Computed values

At the MACE-MPA-0 (machine-learned potential) level, Ca2ZrTaO6 (space group P4/mmm) shows a lowest optical phonon frequency at Γ (imaginary shown as negative) of -206.9 cm-1. At the EAM (force field) level, Fe (space group Fm-3m) (+1.6% biaxial strain in the (001) plane) shows an energy relative to the unstrained structure of 1.209 meV atom⁻¹ and an average in-plane stress (tensile positive) of 0.761 GPa. According to GFN1-xTB (tight binding), B2NP (space group P3m1) has a lowest optical phonon frequency at Γ (imaginary shown as negative) of -134.1 cm-1. According to PBE0, NaAgO (space group F-43m) (-2% (001) biaxial strain) has a calculated minimum vertical band gap of 0.819 eV. At the rVV10 level, MgAg2 (space group Fd-3m) (on the lattice of MgCu2) (remark: without LO-TO splitting) shows a maximum zone-center phonon frequency (no LO-TO splitting) of 452 cm-1. At the PET-OMat-S (machine-learned potential) level, β1-NiZn (space group P4/mmm) (+3% uniaxial strain along [100]) shows an energy relative to the unstrained structure of 2.915 meV atom⁻¹ and an axial stress under uniaxial loading (tensile positive) of 2.341 GPa. At the rSCAN level, Nb2S5 (space group Pbam) shows a conduction-band effective mass of 0.38 m_0. According to DFT (LDA), Cu2AlGaO4 (space group P-3m1) has a calculated band gap of 1.4 eV. When CuAl0.5Ga0.5O2 (alloy, R-3m) is measured, the band gap is 2.84 eV (optical absorption). According to GFN1-xTB (tight binding), anatase titania (space group I4_1/amd) (+2% (001) biaxial strain) has an energy relative to the unstrained structure of 5.232 meV atom⁻¹ and an average in-plane stress (tensile positive) of 4.082 GPa. According to Stillinger-Weber (force field), CdZnHg2Te4 (space group P-42m) (uniaxial strain ε = +2% along [001]) has a cell volume per atom of 33 Å^3/atom. At the EAM (force field) level, Fe2Co5Ni (space group P4/mmm) (remark: without LO-TO splitting) shows a maximum zone-center phonon frequency (no LO-TO splitting) of 312 cm-1. According to PET-MAD-S 1.6 (machine-learned potential), fluorite-type cobalt disilicide (+0.8% (110) biaxial strain) has a cell volume per atom of 13 Å^3/atom. Experimentally, unstrained CoSi2 (Fm-3m) has a volume of 12.87 Å³/atom (diffraction). At the DFT-PBE level, MgAg2In (space group Fm-3m) shows a cell volume per atom of 19 Å^3/atom. At the DFT-PBE level, InAlSb2 (space group P-4m2) (uniaxial strain ε = +0.8% along [001]) (remark: without LO-TO splitting) shows a maximum zone-center phonon frequency (no LO-TO splitting) of 302 cm-1. According to DFT-PBEsol, LaCuS2 (space group P21/c) (+1% uniaxial strain along [010]) has a maximum distance from La to its first-shell neighbors of 3.488 Å and a mean lateral strain ε_lat of -0.339 %. According to DFT-PBE, GeSi2O6 (space group C222) has a cell volume per atom of 15 Å^3/atom.